Simulation summary

DFT (PBEsol) predicts that ScAg2 [I4/mmm] has a density of states within about 0.2 eV of the Fermi level of 0.402 states/eV per atom, a mean Fermi velocity of 5.176 10⁵ m/s and a melting point of 1440 K. As measured, ScAg2 (I4/mmm) has a melting point of 1450 K (polycrystal, DTA on heating).
DFT (PBEsol) predicts that V6SiAs [Pm-3] (uniaxial strain ∥ [001]: -1.5%) has a density of states within about 0.2 eV of the Fermi level of 1.051 states/eV per atom.
optB88-vdW predicts that antiperovskite Mn3AlN [Pm-3m] has a density of states within about 0.2 eV of the Fermi level of 0.635 states/eV per atom, a spin polarisation near the Fermi level of -25.31 % and a largest spin moment on one atom of 0.909 μB.
DFT (PBE) predicts that MnFe2Pt3 [P2/m] has a density of states within about 0.2 eV of the Fermi level of 0.639 states/eV per atom, a spin polarisation near the Fermi level of -20.47 % and a largest spin moment on one atom of 3.526 μB.
DFT (PBEsol) predicts that FeCo2NiB4 [Amm2] (uniaxial strain ∥ [001]: +1.2%) has a density of states within about 0.2 eV of the Fermi level of 0.384 states/eV per atom, a spin polarisation near the Fermi level of 6.09 %, a largest spin moment on one atom of 0.462 μB, an energy relative to the unstrained cell of 1.437 meV/atom and a uniaxial stress, positive in tension of 4.931 GPa.
PW91 predicts that NiMn [R-3m] (remark: doubtful) has a density of states within about 0.2 eV of the Fermi level of 1.638 states/eV per atom and a mean Fermi velocity of 2.804 10⁵ m/s.
revTPSS predicts that LaTi3Si4 [Pm] (biaxially strained by -3.6% in the (010) plane) has a density of states within about 0.2 eV of the Fermi level of 0.590 states/eV per atom.
DFT (PBEsol) predicts that V [Im-3m] has a density of states within about 0.2 eV of the Fermi level of 1.725 states/eV per atom, a mean Fermi velocity of 4.037 10⁵ m/s, a shear modulus (Hill average) of 41.76 GPa, a Young's modulus (Hill average) of 117.0 GPa, an elastic constant C11 of 291.8 GPa and an elastic constant C12 of 149.4 GPa. When V (Im-3m) is measured, the shear modulus is 46.4 GPa, the Young's modulus is 130 GPa (bcc), the C11 is 228 GPa (single crystal, 298 K, adiabatic) and the C12 is 119 GPa (single crystal, 300 K).
optB88-vdW gives SrCd2Ge2 [I4/mmm] a density of states within about 0.2 eV of the Fermi level of 0.412 states/eV per atom.
PBE+D3(BJ) gives BiVS4 [P-6m2] a density of states within about 0.2 eV of the Fermi level of 0.679 states/eV per atom, a spin polarisation near the Fermi level of -18.57 % and a largest spin moment on one atom of 0.802 μB.
DFT (PBE) gives Pt6PbSb [P4/mmm] (uniaxial strain ∥ [110]: -1.5%) (remark: doubtful) a density of states within about 0.2 eV of the Fermi level of 0.527 states/eV per atom.
PW91 gives dhcp Al [P63/mmc] (+3% biaxial strain in the (0001) plane) a density of states within about 0.2 eV of the Fermi level of 0.423 states/eV per atom and a mean Fermi velocity of 12.68 10⁵ m/s.